Computed values

The (11$\bar{2}$0) facet of wurtzite CdS (P6$_3$mc) (10.5 Å thick) was studied in GGA-PBE, where its ionisation energy equals 6.06 eV. In the lab, CdS (P63mc) shows an ionisation energy of 7.21 eV. Within PBE+D3(BJ), the (010) facet of monoclinic GeN$_4$Si$_2$ (P2$_1$/m) (7.4 Å thick) is found to have an ionisation energy of 5.82 eV. A 2D sheet of trigonal SSeW (P$\bar{3}$m1) (2-layer) was studied in rSCAN, where its ionisation energy equals 4.71 eV. A 2D sheet of rhombohedral Sb$_2$Te$_3$ (R$\bar{3}$m) (2-layer) was studied in PBEsol+D3(BJ), where its ionisation energy equals 4.71 eV. The (0001) surface of GaP (R-3m) (6.4 Å film) was studied in PBE+D3, where its ionisation energy equals 4.53 eV. Experimentally, GaP (F-43m) has an ionisation energy of 6.05 eV. A film, in (001) orientation, of InI (indium iodide) (film thickness ~12 Å) was studied in r2SCAN meta-GGA, where its ionisation energy equals 5.26 eV. Within vdW-DF2, the (110) surface of LiGaSe2 (I-42d) (10.4 Å film) is found to have an ionisation energy of 6.08 eV. The (11-20) surface of Cs2HF (R-3m) (8.8 Å film) was studied in PBEsol+D3(BJ), where its ionisation energy equals 3.08 eV. A sheet of SnPtS2Se2 (C2/m) (1 layer) was studied in r²SCAN+rVV10, where its ionisation energy equals 5.75 eV. Within r2SCAN meta-GGA, a film, in (11$\bar{2}$0) orientation, of Al$_4$C$_2$Si (approximately 7 Å thick, indexed in the ordered unit cell, with Ge on the outermost Si sites) is found to have an ionisation energy of 4.26 eV. Within PW91, the (11-20) surface of CuPt-ordered InGaP2 (R3m) (6.1 Å film) is found to have an ionisation energy of 5.21 eV. Within PBE+D3(BJ), a 2D sheet of rhombohedral ordered In$_{0.5}$Ga$_{0.5}$Se (R3m) (1L) (remark: doubtful) is found to have an ionisation energy of 6.05 eV. The (010) facet of orthorhombic Sr$_3$Fe$_2$O$_5$ (strontium iron oxide) (Immm) (3.8 Å thick) was studied in r2SCAN meta-GGA, where its ionisation energy equals 2.48 eV. Within DFT-LDA, the (11-20) surface of Ga2AlAs3 (P3m1) (10.2 Å film) is found to have an ionisation energy of 5.17 eV. Within PBE+D3(BJ), a 2D sheet of ε-InSe (3-layer) is found to have an ionisation energy of 5.48 eV. The (11$\bar{2}$0) facet of trigonal AlAsGa$_2$P$_2$ (P3m1) (3.9 Å thick) was studied in HSE06@PBE, where its ionisation energy equals 6.03 eV. Within HSE06@PBE, the (100) facet of matlockite-type BaFI (13.8 Å thick) is found to have an ionisation energy of 5.81 eV. Within GGA-PBEsol, the (11-20) surface of InGaSbAs (P3m1) (8.5 Å film) is found to have an ionisation energy of 4.89 eV. The (110) facet of cubic diamond (C) (slab thickness 16.4 Å, H-passivated) was studied in GGA-PBE, where its ionisation energy equals 2.98 eV. Within r2SCAN meta-GGA, the (10-10) surface of Cd6S3TeSe2 (P31m) (19.5 Å film) is found to have an ionisation energy of 5.87 eV. Within r²SCAN+D4, the (0001) facet of hexagonal Cl$_3$La (8.6 Å thick) is found to have an ionisation energy of 7.38 eV. Within PBE+D3(BJ), the (001) surface of Mg2ZnO3 (Immm) (13.6 Å film) is found to have an ionisation energy of 4.40 eV. Within PBEsol+D3(BJ), the (100) surface of Al3PAs2 (I-4m2) (8.0 Å film) is found to have an ionisation energy of 5.36 eV. Within HSE06@PBE, a sheet of GaS is found to have an ionisation energy of 6.71 eV. The (010) facet of monoclinic ordered Sb$_2$S$_{1.5}$Te$_{1.5}$ (C2/m) (4.1 Å thick) was studied in DFT-LDA, where its ionisation energy equals 5.05 eV. The (110) facet of tetragonal Ca$_2$ZnN$_2$ (calcium zinc nitride) (I4/mmm) (10.0 Å thick) was studied in GGA-PBEsol, where its ionisation energy equals 3.60 eV. The (110) facet of rutile O$_2$Ti (P4$_2$/mnm) (12.9 Å thick) was studied in PW91, where its ionisation energy equals 7.23 eV. Experimentally, it has an ionisation energy of 8.2 eV ((110) face). The (001) facet of rock salt PbTe (16.4 Å thick) was studied in GGA-PBEsol, where its ionisation energy equals 4.29 eV. As measured, PbTe (Fm-3m) has an ionisation energy of 4.9 eV (photoemission threshold). The (10$\bar{1}$0) facet of 4H-CSi (P6$_3$mc) (slab thickness 10.7 Å, H-passivated) was studied in GGA-PBEsol, where its ionisation energy equals 4.99 eV. The (100) surface of ZrTiO4 (Pmn21) (7.8 Å film) was studied in GGA-PBE, where its ionisation energy equals 7.33 eV. Within DFT-LDA, a 2D sheet of monoclinic Bi$_2$Sb$_4$Se$_6$Te$_3$ (C2/m) (2-layer) is found to have an ionisation energy of 5.31 eV. A 2D sheet of trigonal ordered GaSe$_{0.5}$S$_{0.5}$ (P$\bar{3}$m1) (4-layer) was studied in GGA-PBE, where its ionisation energy equals 5.60 eV.